DFT results

## Ba2 Co1 O7 Si2 [P$\bar{4}$2$_{1}$m, No. 113], spins alternating (100) planes
r²SCAN results
remark: doubtful: it includes the strain energy of another functional's geometry
energy difference ΔE relative to the calculation started from ferromagnetic (FM) order: -5.58 meV per Co atom

## Bi1 O4 V1 [P$\bar{4}$m2, No. 115]
WC results
lowest zone-center optical phonon frequency (negative if imaginary): -277.7 cm^-1

## Br1 F1 Tl2 [P4/mmm, No. 123]
PBEsol results
B$_{0}$: 24 GPa

## S4 Sn1 Zr1 [P2/m, No. 10], +2% uniaxial strain along [001]
LDA results
lowest zone-center optical phonon frequency (negative if imaginary): 40.89 cm^-1

## Ga4 Mn1 [Im$\bar{3}$m, No. 229], -1.5% uniaxial strain along [111]
PBE results
theoretical bandgap: 0.00 eV
observed: unstrained Ga4 Mn1 (Im-3m): band gap 0 eV (a metal, no gap)

## rocksalt InTe
PET-OMat-S (machine-learned potential) results
polycrystalline P-wave velocity: 3.349 km/s
aggregate shear-wave velocity V$_{S}$: 1.702 km/s
Θ$_{D}$ (elastic): 180.5 K
observed: InTe (I4/mcm): Debye temperature 169 K (single crystal, calorimetric, T^3 term of the specific heat)

## YBaCuFeO5 [P4mm], +1.2% biaxial strain in the (001) plane
PBEsol results
cell length a: 3.902 Å
unit-cell parameter c: 7.446 Å
density ρ: 6.234 g/cm³
mean NN distance: 2.074 Å
shortest O–neighbor distance in the first coordination shell: 1.835 Å
longest center-to-vertex distance in the O coordination polyhedron: 1.984 Å
observed: unstrained YBaCuFeO5 (P4mm): a = 3.86, c = 7.64 Å

## Cs2 F1 H1 [R$\bar{3}$m, No. 166], -1.2% uniaxial strain along [0001]
PBE results
avg. transverse strain ε$_{T}$: 0.353 %

## Mg2 S1 Se1 [R$\bar{3}$m, No. 166]
PBEsol+D3(BJ) results
lowest zone-center optical phonon frequency (negative if imaginary): 148.5 cm^-1

## K3 O1 S2 [P3, No. 143]
SevenNet-l3i5 (machine-learned potential) results
volume per atom: 27.0 Å3/atom

## HfSiC2 [Cm], -3% biaxial strain in the (001) plane
LDA results
energy difference ΔE with respect to the unstrained lattice: 30.59 meV/atom
mean in-plane stress (negative in compression): -14.79 GPa

## D022 TaAl$_{3}$, at 8 GPa
SCAN results
volume per atom: 14.7 Å3/atom
observed: TaAl3 (I4/mmm) at ambient pressure: volume 15.75 Å³/atom (293 K, diffraction)

## TiNb5W2C4 [Pm], +1.6% uniaxial strain along [001], other dimensions held
PBEsol results
theoretical bandgap: 0.00 eV

## Bi1 Ca2 P1 Sr1 [P4/mmm, No. 123]
PBE results
remark: doubtful
N(E) within ~0.2 eV of E$_{F}$: 0.050 states/eV per atom

## O8 Sc1 Ta2 Y1 [P2, No. 3], -1.6% uniaxial strain along [010]
PBEsol results
energy difference ΔE with respect to the unstrained lattice: 1.029 meV/atom
uniaxial normal stress (compression negative): -1.366 GPa

## Br1 Cs1 Ge1 I2 [P4/mmm, No. 123]
GW (G0W0@PBE) results
theoretical lowest direct bandgap: 0.710 eV